Simulation summary

Within HISS, Hg4MgZnSeTe5 (space group Cm) is found to have a m_e* of 0.07 mₑ.
Within LAK, AuRuSnTi (space group I-4m2) is found to have a volume of 17 Å³/atom.
As₄CdGa₄Se (space group R3m) was studied in DFT-r2SCAN, where its calculated minimum direct band gap equals 0.747 eV.
Within DFT-HSE06, Al₂MgSe₄ (space group I-4) (remark: doubtful) is found to have a hole effective mass (harmonic mean over directions) of 1.015 mₑ.
Within DFT-HSE06, InN₄Sc₂Y (space group P2/m) is found to have a calculated minimum direct band gap of 1.863 eV.
Within DFT-HSE06, FRbSe₂Sn (space group P2₁/m) is found to have a calculated band gap of 1.8 eV.
Within DFT-PBEsol, In₃MgNi₂Sc₄ (space group Amm2) is found to have an E_form of -0.4 eV/atom.
PtRu₅ (space group P-62m) was studied in PET-MAD-S 1.6 (machine-learned potential), where its volume equals 14 Å³/atom.
Within DFT-r2SCAN, LaO₄Sr (space group Cm) (remark: doubtful: the average over energy may be far from the value at the Fermi level itself, and can even change the other way) is found to have a DOS within ~0.2 eV of E_F of 1.166 states/eV per atom.
Hf₃P₄V (space group P3m1) (at the lattice parameters of Hf₃TiP₄) was studied in r2SCAN+rVV10, where its DOS within ~0.2 eV of E_F equals 0.457 states/eV per atom, its electron spin polarization in an energy window around E_F equals 44.59 % and its maximum local spin moment equals 1.704 μB.
GaNb (space group Cmmm) was studied in HSE12, where its calculated band gap equals 0.0 eV.
half-Heusler MgNiSb (space group F-43m) was studied in DFT-PBEsol, where its λ_e-ph equals 0.255 and its electronic mean free path at room temperature equals 13.83 nm.
Cu₂I₄Zn (space group I-42m) was studied in DFT-PBEsol, where its volume equals 30 Å³/atom.
CaCuBiTe3 (space group P21/m) was studied in DFT-PBEsol (remark: doubtful), where its direction-averaged optical dielectric constant equals 14.91, its direction-averaged lattice contribution to the thermal conductivity at room temperature equals 0.754 W m-1 K-1, its orientation-averaged phonon thermal conductivity at room temperature for isotopically pure material equals 0.755 W m-1 K-1 and its directionally averaged long-wavelength refractive index equals 3.861.
Within DFT-HSE06, S₉W₂Y₂ (space group P-1) is found to have a calculated minimum direct band gap of 1.112 eV.
Within DFT-PBEsol, AcLiPb₂Se₄ (space group I4/mmm) is found to have a Debye temperature from elastic constants of 202.3 K.
InPt₂Sc (space group Fm-3m) was studied in DFT-PBEsol, where its DOS within ~0.2 eV of E_F equals 0.447 states/eV per atom, its average band velocity magnitude at E_F equals 7.415 10⁵ m/s, its orientationally averaged unscreened plasma frequency equals 6.238 eV and its product of resistivity and electron mean free path, averaged over directions equals 9.687 10⁻¹⁶ Ω m².
Within r2SCAN+rVV10, Mg₂Ni (space group C2/m) is found to have a volume of 16 Å³/atom. When Mg2Ni (P6222) is measured, the volume is 17.25 Å³/atom (diffraction).
HfK₂SeSnTe₃ (space group Pm) was studied in SevenNet-l3i5 (machine-learned potential), where its volume equals 34 Å³/atom.
Within SG4, BaRh₂Sb (space group R-3m) is found to have an E_form of -0.5 eV/atom.
Within DFT-HSE06, B1 zinc(II) oxide (strained +5.4% in shear between [110] and [001]) is found to have a calculated band gap of 2.6 eV. Experiment gives unstrained ZnO (phase not stated) a band gap of 3.35 eV (bulk, listed as optical band gap).
AgTi (space group P4/mmm) was studied in rev-vdW-DF2 (remark: without LO-TO splitting), where its highest optical phonon frequency at Γ equals 209 cm⁻¹.
Within DFT-r2SCAN, Tl2BiAsTe4 (space group P2/m) is found to have a Voigt–Reuss–Hill shear modulus of 19.82 GPa, an aggregate Young's modulus Y (VRH) of 49.68 GPa, a ν_H of 0.253, a longitudinal sound velocity v_l (polycrystalline) of 2.834 km s⁻¹, a transverse acoustic velocity v_T in polycrystalline form of 1.630 km s⁻¹ and a Debye temperature from elastic constants of 167.2 K.
Al₃NiPtRu (space group P4mm) was studied in r2SCAN+rVV10, where its E_form equals -0.8 eV/atom.
Cu₂GeMgSe₄ (space group I-42m) (-3% [001] uniaxial strain) was studied in DFT-PBEsol (remark: without LO-TO splitting), where its highest optical phonon frequency at Γ equals 278 cm⁻¹.
Within PET-OMAD-S (machine-learned potential), As₂B₃InSb₂ (space group R3m) is found to have an E_form of 0.3 eV/atom.
Within SevenNet-l3i5 (machine-learned potential), CaSb2S3O (space group Cm) is found to have a lowest zone-center optical phonon frequency (negative if imaginary) of -109.2 cm⁻¹.
Within DFT-PBEsol, YO (yttrium(II) oxide) (space group P6₃/mmc) is found to have a phonon-induced electrical resistivity parallel to the basal plane at room temperature of 42.36 micro-ohm cm, a phonon contribution to the c-axis resistivity at room temperature of 11.04 micro-ohm cm, a λ_e-ph of 0.373 and an electronic mean free path at room temperature of 6.893 nm.
Cu₂Na₂Te₄Zr (space group C2/m) was studied in DFT-HSE06 (remark: without LO-TO splitting), where its highest optical phonon frequency at Γ equals 192 cm⁻¹.
In₆NP₅ (space group C222) was studied in DFT-r2SCAN, where its density ρ equals 4.998 g cm⁻³, its mean NN distance equals 2.410 Å, its lattice parameter a equals 5.763 Å, its length of lattice vector b equals 17.18 Å, its c lattice constant equals 5.758 Å and its mean bond length between the N site and its 4 nearest neighbours equals 2.232 Å.
Mo₂NiPt (space group Pmm2) (at the lattice parameters of Mo₂PtAg) was studied in HSE12s, where its DOS within ~0.2 eV of E_F equals 0.560 states/eV per atom and its average band velocity magnitude at E_F equals 4.526 10⁵ m/s.
Within DFT-HSE06, Pb2STe (space group I-42d) is found to have a calculated minimum direct band gap of 1.041 eV.